PBEsol gives In2Al3P5 (R3m) (+1.5% biaxial strain in the (10-10) plane, other dimensions held) an electron effective mass of 0.37 m0.
MACE-MPA-0 (machine-learned potential) predicts that Pb2YSbO6 (Fm-3m, no. 225) has an atomic volume of 15 Å3/atom. As measured, Pb2YSbO6 (C2/c) has a volume of 14.33 Å³/atom (300 K, diffraction).